cubic PbCsBr₃ (Pm-3m) | DFT-LDA | Poisson's ratio (Hill average) 0.325 | longitudinal speed of sound in a polycrystal 2.763 km/s | transverse speed of sound in a polycrystal 1.406 km/s | elastic Debye temperature 139.4 K
cubic AlF₃ | DFT (PBEsol) | Poisson's ratio (Hill average) 0.248 | longitudinal speed of sound in a polycrystal 8.937 km/s | transverse speed of sound in a polycrystal 5.174 km/s | elastic Debye temperature 752.3 K
ZnTe (zinc telluride) | DFT-LDA | Poisson's ratio (Hill average) 0.296 | longitudinal speed of sound in a polycrystal 3.898 km/s | transverse speed of sound in a polycrystal 2.099 km/s | elastic Debye temperature 232.7 K [measured: Poisson's ratio 0.31, longitudinal speed of sound 3.8 km/s (298 K), Debye temperature 225.3 K (from elastic constants, ultrasonic elastic constants at low temperature)]
vacancy-ordered double perovskite Rb2HfCl6 (Fm-3m) | DFT (PBE) | Poisson's ratio (Hill average) 0.282 | longitudinal speed of sound in a polycrystal 2.248 km/s | transverse speed of sound in a polycrystal 1.238 km/s | elastic Debye temperature 130.3 K
Si | DFT (PBE) | Poisson's ratio (Hill average) 0.213 | Vickers hardness (empirical estimate) 9.446 GPa | longitudinal speed of sound in a polycrystal 8.677 km/s | transverse speed of sound in a polycrystal 5.237 km/s | elastic Debye temperature 630.4 K [measured: Poisson's ratio 0.28 (298 K), Vickers hardness 12 GPa, longitudinal speed of sound 8490 m/s (typical value), transverse speed of sound 5.34 km/s, Debye temperature 640 K (diamond, 300 K)]
Sr3NBi (Pm-3m) | DFT (PBEsol) | Poisson's ratio (Hill average) 0.175 | longitudinal speed of sound in a polycrystal 4.172 km/s | transverse speed of sound in a polycrystal 2.620 km/s | elastic Debye temperature 283.5 K
ThNi2 (Fd-3m) | r2SCAN meta-GGA | Poisson's ratio (Hill average) 0.359 | longitudinal speed of sound in a polycrystal 4.027 km/s | transverse speed of sound in a polycrystal 1.889 km/s | elastic Debye temperature 250.9 K
tetragonal ZrNbF₆ (zirconium niobium fluoride) (I4/mmm) | MACE-MPA-0 (machine-learned potential) | Poisson's ratio (Hill average) 0.371
zinc-blende SiGe (F-43m) | DFT (PBEsol) | Poisson's ratio (Hill average) 0.212 | Vickers hardness (empirical estimate) 8.681 GPa | longitudinal speed of sound in a polycrystal 6.324 km/s | transverse speed of sound in a polycrystal 3.822 km/s | elastic Debye temperature 454.1 K
NaCl-type YSb, constrained to the YBi lattice | DFT (PBE) | Poisson's ratio (Hill average) 0.230 | longitudinal speed of sound in a polycrystal 4.046 km/s | transverse speed of sound in a polycrystal 2.397 km/s | elastic Debye temperature 249.8 K
cubic GeTe (Fm-3m) | DFT (PBE) | Poisson's ratio (Hill average) 0.167 | longitudinal speed of sound in a polycrystal 4.140 km/s | transverse speed of sound in a polycrystal 2.617 km/s | elastic Debye temperature 283.5 K [measured: GeTe (R3m): Poisson's ratio 0.27 (resonant ultrasound spectroscopy at room temperature), transverse speed of sound 1.8 km/s (polycrystal, resonant ultrasound spectroscopy); GeTe (rhombohedral, R3m): longitudinal speed of sound 3.384 km/s (ceramic, 300 K, ultrasonic flaw detector), Debye temperature 215.3 K (ceramic, 300 K, from elastic constants, derived from ultrasonic sound velocities)]
cubic BaCaSn₂O₆ (barium calcium tin oxide) (Fm-3m), constrained to the BaCaTi₂O₆ lattice | DFT (PBEsol) | Poisson's ratio (Hill average) 0.294 | longitudinal speed of sound in a polycrystal 7.876 km/s | transverse speed of sound in a polycrystal 4.256 km/s | elastic Debye temperature 617.0 K